Task: estimate the PBE0 result for trigonal GaAl<sub>2</sub>N<sub>3</sub> (#156).
Answer: theoretical widest gap near the Fermi level 4.978 eV and theoretical gap between filled and empty levels 4.978 eV
As measured, GaAl2N3 (alloy, P63mc) has a band gap of 4.87 eV (film, optical transmittance and reflectance).

Task: estimate the HSE06 result for a two-dimensional structure of monoclinic WMoS<sub>3</sub>Se (#6) (2 layers).
Answer: theoretical smallest direct gap 1.865 eV

Q: What does r2SCAN+D3(BJ)-ATM give for a two-dimensional structure of monoclinic MoReS<sub>4</sub> (#6) (2 layers)?
A: The work function is 4.5 eV.

Q: What does PBE give for neutral lithium in an interstitial position (Li<sub>i</sub>) in orthorhombic SiO<sub>2</sub> (#33) (24-atom cell, Si-rich)?
A: The formation energy is 1.5 eV.

Task: estimate the HSEsol result for monoclinic HfSnS<sub>2</sub>Se<sub>2</sub> (#6) (remark: doubtful: the step to a band edge, which was taken from another method's bands, may not hold here).
Answer: theoretical gap between filled and empty levels 0.000 eV

Task: estimate the r²SCAN result for the (110) surface plane of tetragonal TaNbC<sub>2</sub> (#123) (6.7 Å film) (remark: doubtful: it includes the strain energy of another functional's geometry).
Answer: surface energy 1.5 J/m²

Q: What does PBE+D3(BJ) give for a two-dimensional structure of tetragonal SnO (3 layers)?
A: The mean distance to the nearest neighbour is 2.245 Å, the height between the outermost atoms is 11.95 Å and the mean spacing of the layers is 4.798 Å.

Task: estimate the LDA result for orthorhombic Sc<sub>2</sub>AlInN<sub>4</sub> (#25).
Answer: mean electronic relative permittivity 8.428

Q: What does PBE+D3(BJ) give for the neutral vacancy (VAs) in gray As (32-atom cell, from the pure elements)?
A: The formation energy is 1.7 eV.

Q: What does B3LYP give for trigonal MgZn<sub>2</sub>O<sub>3</sub> (#156)?
A: The theoretical widest gap near the Fermi level is 3.303 eV and the theoretical gap between filled and empty levels is 3.303 eV.
Experimentally, MgZn2O3 (alloy, P63mc) has a band gap of 3.99 eV (film, optical transmission).

Task: estimate the PBE result for a lead atom occupying a barium lattice site (PbBa) in cubic Ba<sub>2</sub>ZrTiO<sub>6</sub> (#225) (1 in 8).
Answer: lattice constant a 8.247 Å, mean distance from the doped site to its 12 nearest neighbours 2.909 Å and change in volume per atom -0.503 %

Q: What does PET-OMAD-S (machine-learned potential) give for tetragonal K<sub>3</sub>NaIn<sub>4</sub>Te<sub>8</sub> (#89)?
A: The volume is 32 Å³ per atom.